DFT results

* NaMn3Fe2O8 (R3m), at 3 GPa: SevenNet-0 (machine-learned potential) atomic volume 11.3 A^3/atom
* Te (Pmma): PBEsol atomic volume 31.2 A^3/atom [measured: Te (P3121): volume 34.00 Å³/atom (diffraction)]